First-principles data

- Pb2RuSnO6 (#123): PBE degree of spin polarisation around E_F 6.75 %
- NiAs-type IrSn, +3% strain applied along the [1-100] axis: PBE lattice parameter a 4.108 Å, cell parameter along the c axis 5.633 Å, crystal density 12.86 g/cm^3, mean nearest-neighbor separation 2.731 Å, shortest Sn–neighbor distance in the first coordination shell 2.731 Å, distance from tin to the furthest atom in its first coordination sphere 2.742 Å [lab value: unstrained IrSn (NiAs type, P63/mmc): a = 3.988, c = 5.567 Å (298 K)]
- B2S2Te (#109), -3.6% strain applied along the [110] axis: PET-MAD-S 1.6 (machine-learned potential) volume per atom 16.6 Å^3/atom
- InBN2 (#160): SevenNet-l3i5 (machine-learned potential) stiffness matrix element C11 131.4 GPa, stiffness matrix element C12 270.8 GPa, stiffness matrix element C13 124.9 GPa, stiffness matrix element C33 462.4 GPa, stiffness matrix element C44 59.15 GPa
- half-Heusler MgAuSn (F-43m), at 3 GPa: PBE+D3(BJ) volume per atom 21.7 Å^3/atom [lab value: MgAuSn (F-43m) at ambient pressure: volume = 21.95 Å³/atom (diffraction)]
- PtAs2O6 (#162): PBE (remark: doubtful: it includes the strain energy of another functional's geometry) formation energy from the elements -0.72 eV/atom
- α-GaPO4: PBE electron effective mass m* 0.52 m₀
- ZrSnTe4, two-dimensional (2D) nanosheet, +3.2% in-plane biaxial strain: PBEsol work function 5.44 eV
- Cd2HgS3 (#156), biaxial ε_∥ = -1%, (0001) plane: r2SCAN directionally averaged hole effective mass (harmonic mean) 0.200 m₀
- CoNi6Cu (#123), +1.6% strain along [001], no Poisson relaxation: optB88-vdW net magnetic moment μ 0.62 μB/atom
- hexagonal GaP: LDA lowest zone-center optical phonon frequency (negative if imaginary) 75.84 cm^-1
- AgAuCrO3 (#15): PBE+U formation energy from the elements -1.15 eV/atom
- 2H-SiC (#186), -1.5% strain applied along the [11-20] axis: LDA lowest zone-center optical phonon frequency (negative if imaginary) 262.9 cm^-1
- YSc2GaN4 (#123), +1.5% (001) biaxial strain, out-of-plane dimension fixed: PBE mean nearest-neighbor separation 2.147 Å, shortest Sc–neighbor distance in the first coordination shell 2.079 Å, distance from scandium to the furthest atom in its first coordination sphere 2.400 Å
- LaGd3O6 (#6): PBE+U directionally averaged hole effective mass (harmonic mean) 1.051 m₀, maximum local spin moment 6.842 μ_B
- Ta2NbAsO10 (#6), P = 15 GPa: MACE-MPA-0 (machine-learned potential) volume per atom 12.8 Å^3/atom
- Zn2SeO (#156): PBE volume per atom 17.6 Å^3/atom
- HgGaO2 (Cmmm): PBE electron effective mass m* 0.33 m₀
- SeBr (Aea2), at 2 GPa: rev-vdW-DF2 directionally averaged hole effective mass (harmonic mean) 0.453 m₀
- Y3GaN4 (P3m1), at 16 GPa: GW (G₀W₀@PBE) theoretical E_gap 1.63 eV
- PdPt3Ni4Si8 (#6), P = 5 GPa: PBEsol average DOS within approximately ±0.4 eV of the Fermi level 0.274 states/eV per atom
- PbSe, two-dimensional (2D) nanosheet: LDA theoretical E_g^dir 1.106 eV
- Sn3N4 (#159): PW91 (remark: doubtful) directionally averaged hole effective mass (harmonic mean) 1.474 m₀
- Ni3Cu3Sn2 (Pm): PBE shortest Ni–neighbor distance in the first coordination shell 2.573 Å, distance from nickel to the furthest atom in its first coordination sphere 2.874 Å
- MgZn3O4 (#166): SevenNet-l3i5 (machine-learned potential) volume per atom 10.1 Å^3/atom
- Pb8S6SeTe (#166): PBE volume per atom 28.4 Å^3/atom
- CdZnSSe (#156), biaxial ε_∥ = +1.5%, (11-20) plane: PBE directionally averaged hole effective mass (harmonic mean) 0.283 m₀, energy relative to the unstrained structure 3.215 meV atom⁻¹, mean in-plane normal stress in the tension-positive convention 1.383 GPa
- BaCaTi2O6 (P4/mmm), -0.5% uniaxial strain along [110]: PBEsol electron effective mass m* 0.55 m₀
- MnS (#166): PBEsol (remark: doubtful) formation energy from the elements -0.51 eV/atom [lab value: MnS (amorphous): formation enthalpy = -51.1 kcal/mol (298 K, precipitated)]
- CdZnO2 (#156): PBEsol (remark: without LO-TO splitting) highest phonon wavenumber at q = 0 (without LO–TO splitting) 535 cm^-1
- HfTiC2 (#123): optB88-vdW volume per atom 11.5 Å^3/atom
- Sc2GaAlO6 (#146): PBEsol volume per atom 10.2 Å^3/atom